We ran PBEsol on Pt4FeAl3 in P3m1 and found that its average volume per atom is 14.3 A^3/atom. When La2Co3Cu3 in Pmmm (+2.4% biaxial strain in the (001) plane) is calculated with PET-OMat-S (machine-learned potential), the average volume per atom is 16.3 A^3/atom. When ZrS2 (zirconium disulphide) in P63/mmc is calculated with LDA, the average volume per atom is 20.7 A^3/atom. When WNb2C3 in P-3m1 (at 2.5 GPa) is calculated with CHGNet 0.3.0 (machine-learned potential), the average volume per atom is 11.0 A^3/atom. When CdSe (P63mc) is measured, the volume is 28.05 Å³/atom (diffraction). We ran PBEsol on cadmoselite (cadmium(II) selenide) and found that its average volume per atom is 28.3 A^3/atom. We ran MACE-MPA-0 (machine-learned potential) on Ca2HgB2O6 in R-3m and found that its average volume per atom is 13.0 A^3/atom. We ran MACE-MPA-0 (machine-learned potential) on TaTiO4 in Cmmm (-0.75% biaxial strain in the (100) plane) and found that its average volume per atom is 11.3 A^3/atom. We ran PET-OMat-S (machine-learned potential) on ordered PbZr0.5Ti0.5O3 in P4/mmm (at 2.5 GPa) and found that its average volume per atom is 13.4 A^3/atom. Experimentally, Ba3P6N8O6 (P-3) has a volume of 13.03 Å³/atom (297 K, diffraction). When Ba3P6N8O6 in P-3 is calculated with PBEsol, the average volume per atom is 13.1 A^3/atom. When NaLiHgTe2 in P-4m2 is calculated with AM05, the average volume per atom is 30.1 A^3/atom. We ran GFN1-xTB (tight binding) on NbWS3Se in P3m1 (-1% biaxial strain in the (0001) plane) and found that its average volume per atom is 16.8 A^3/atom. When SiC (P3m1) at ambient pressure is measured, the volume is 10.35 Å³/atom (diffraction). When SiC (carborundum) in R3m (at 3 GPa) is calculated with Tersoff (force field) (remark: doubtful: it relaxed to a cell whose proportions differ from the given one's by over 8%), the average volume per atom is 10.6 A^3/atom.